First-principles data

Ca<sub>6</sub>S<sub>5</sub>Se in C2/m, uniaxial [100] strain of -3% by DFT-r2SCAN => volume 23.2 Å³/atom
Au2CdZn in P4/mmm by DFT-HSE06 => density of states within about 0.2 eV of the Fermi level 0.218 states/eV per atom
Au<sub>2</sub>AgSn<sub>2</sub> in P3m1 by PET-OMat-S (machine-learned potential) => volume 23.2 Å³/atom
WVS3Se in P3m1 by rVV10 => calculated band gap 0.00 eV
KNaCs<sub>2</sub>Se<sub>2</sub> in P4mm by TASK => hole mass (harmonic mean over directions) 2.371 m_e, median energy of the optical transitions 7.670 eV
1T-TaTe<sub>2</sub> in P-3m1 by r2SCAN+D3(BJ) (remark: without LO-TO splitting) => highest zone-center phonon 220 cm-1
Nb<sub>2</sub>Ni in I4/mcm, +2.4% biaxial strain in (100), no Poisson relaxation by DFT-HSE06 (remark: without LO-TO splitting) => highest zone-center phonon 301 cm-1
Ca<sub>2</sub>MoCuN<sub>2</sub> in Pmmm by DFT-HSE06 => magnetic moment 0.49 μB/atom
In4P3As in P3m1 by DFT-HSE06 => lattice constant a 4.202 Å, lattice constant c 13.79 Å, density 4.938 g/cm³, mean distance to the nearest neighbour 2.569 Å
SrHfO<sub>3</sub> in Cmcm, +2% biaxial strain in (001), no Poisson relaxation by GLLB-SC => calculated smallest direct gap 7.041 eV [lab value: SrHfO3 (Pnma): band gap = 6.1 eV (film, spectroscopic ellipsometry)]
InGeS<sub>3</sub> in C2/m by r2SCAN+D3(BJ) (remark: without LO-TO splitting) => highest zone-center phonon 426 cm-1
Na<sub>2</sub>SrS<sub>2</sub> in P-3m1 by WC => hole mass (harmonic mean over directions) 1.550 m_e